DFT results

At the GGA-PBEsol level, PbHgCu2S2Se2 (space group Fmm2) shows a density of states within about 0.2 eV of the Fermi level of 0.296 states/eV per atom.
According to RPA@r²SCAN, MAX-phase chromium aluminium carbide has a formation energy of -0.19 eV/atom.
At the r2SCAN meta-GGA level, Al2Cu3Pt3 (space group Pmmm) shows a volume of 13.4 Å³/atom.
At the r²SCAN+D3(BJ) level, C7H5Br2NO2 (space group P-1) (uniaxially strained by -3% along [001]) shows a hole mass (harmonic mean over directions) of 2.820 m_e.
According to mBEEF, Y4Al3GaO12 (space group P-1) has a computed smallest direct gap of 6.412 eV.
At the SevenNet-0 (machine-learned potential) level, ZnLu2Si (space group P4/mmm) shows a bulk modulus of 76 GPa.
According to r2SCAN meta-GGA, Co2Ag2TeO6 (space group C2/m) has a lattice constant a of 5.328 Å, a lattice constant b of 9.176 Å, a density of 6.075 g/cm³, a mean distance to the nearest neighbour of 1.995 Å and a β of the conventional cell of 99.62 °.
At the GGA-PBEsol level, InAg7 (space group Fmmm) shows a density of states within about 0.2 eV of the Fermi level of 0.282 states/eV per atom, a shear modulus (Hill average) of 30.34 GPa, a Young's modulus (Hill average) of 83.52 GPa, a Poisson's ratio (Hill average) of 0.376, a longitudinal speed of sound in a polycrystal of 3.817 km/s and a transverse speed of sound in a polycrystal of 1.699 km/s.
At the r²SCAN+D3(BJ) level, 4Hc-TaSe2 (space group P63mc) shows a volume of 22.0 Å³/atom. In the lab, TaSe2 (P63mc) shows a volume of 21.75 Å³/atom (diffraction).
At the MACE-MPA-0+D3(BJ) (machine-learned potential) level, Ag3AsO3 (space group R3c) (under biaxial strain of +1.5% in the (0001) plane) shows an energy relative to the unstrained cell of 1.794 meV/atom and a mean in-plane stress, positive in tension of 1.294 GPa.
According to r2SCAN meta-GGA, Ga2Sc3Na3N6 (space group P-6) has a formation energy of -0.72 eV/atom.
According to GGA-PBEsol, Al4CoIr5 (space group P4/mmm) (pressure: 10 GPa) has a change in volume of -3.564 %.
According to WC, Ti2ZrBa3O9 (space group Amm2) has a computed band gap of 2.10 eV.
At the OFR2 level, FeTiSi2 (space group Fm-3m) shows a volume of 12.5 Å³/atom. As measured, FeTiSi2 (Pbam) has a volume of 13.05 Å³/atom (diffraction).
According to optB88-vdW, Ag4Ga4S6TeSe (space group P1) has a hole mass (harmonic mean over directions) of 0.353 m_e.
According to BEEF-vdW, rutile vanadium(IV) oxide (+3% [001]/[100] shear strain) has a computed band gap of 0.00 eV. When unstrained VO2 (monoclinic M) is measured, the band gap is 0.7 eV (approximate, insulating low-temperature phase).